| formula | space group | system | functional | remark | result | measured |
|---|---|---|---|---|---|---|
| TcO3 | Pm-3m | - | GGA-PBE | - | bulk elastic modulus 212 GPa | - |
| Ca2V2O5 | Pbam | +2.4% uniaxial strain along [100], other dimensions held | GGA-PBE | not the ground state | DOS within ~0.4 eV of E_F 0.509 states/eV per atom; DOS spin polarization near E_F 70.15 %; max. atomic spin moment m_s 1.646 μB; strain energy E_s 3.054 meV atom⁻¹; uniaxial tensile stress (negative in compression) 3.460 GPa | - |
| HfZrMo4N6 | P312 | +1% biaxial strain in the (0001) plane | PET-OMAD-S (machine-learned potential) | - | strain energy E_s 3.363 meV atom⁻¹; average in-plane stress (tensile positive) 5.066 GPa | - |
| ordered Si0.5Ge2.5Sb4 | Pm | - | LDA | - | enthalpy of formation 0.34 eV atom⁻¹ | - |
| B2S2Te | I41md | - | GGA-PBEsol | - | calculated VBM–CBM gap 1.74 eV | - |
| cubic SrTiO3 | Pm-3m | +0.75% uniaxial strain along [111] | GGA-PBE | - | cell volume per atom 12.2 Å³/atom | unstrained SrTiO3 (Pm-3m): volume 11.91 Å³/atom (diffraction) |
| ordered Mg0.75Zn0.25O | Pmmm | -3% uniaxial strain along [100] | GGA-PBEsol | - | strain energy E_s 8.256 meV atom⁻¹; uniaxial tensile stress (negative in compression) -9.381 GPa | - |
| MnFeC2O6 | R-3 | - | PET-OMat-S (machine-learned potential) | - | Voigt–Reuss–Hill shear modulus 47.21 GPa; aggregate Young's modulus Y (VRH) 122.5 GPa; second-order elastic constant C11 201.6 GPa; second-order elastic constant C12 77.85 GPa; second-order elastic constant C13 61.23 GPa; second-order elastic constant C33 128.9 GPa | - |
| Ru3Co | Pmm2 | - | GGA-PBEsol | - | magnetization M 0.08 Bohr magnetons per atom | - |
| GaP | R-3m | +1% biaxial strain in the (11-20) plane | GFN1-xTB (tight binding) | - | strain energy E_s 1.959 meV atom⁻¹; average in-plane stress (tensile positive) 1.315 GPa | - |
| BN | - | sheet | r²SCAN | without LO-TO splitting | highest-frequency Γ mode without LO–TO splitting 1363 cm⁻¹ | - |
| InAuH2O4 | Pm | on the lattice of YAuH2O4 | GGA-PBE | - | average distance from each atom to its closest neighbor 1.455 angstrom; average distance from the In site to its 7 nearest neighbors 2.313 angstrom | - |
| CaSb2Co2O7 | C2 | - | PBE+U | - | magnetization M 0.00 Bohr magnetons per atom | - |
| ZrSnS4 | P2/m | - | LDA | - | lowest Γ-point phonon frequency excluding acoustic modes (imaginary reported as negative) 43.87 cm⁻¹ | - |
| Mg2CdZnO4 | P3m1 | - | LDA | without LO-TO splitting | highest-frequency Γ mode without LO–TO splitting 630 cm⁻¹ | - |
| Hf2CB | R-3m | - | r²SCAN | doubtful: it includes the strain energy of another functional's geometry | enthalpy of formation -0.81 eV atom⁻¹ | - |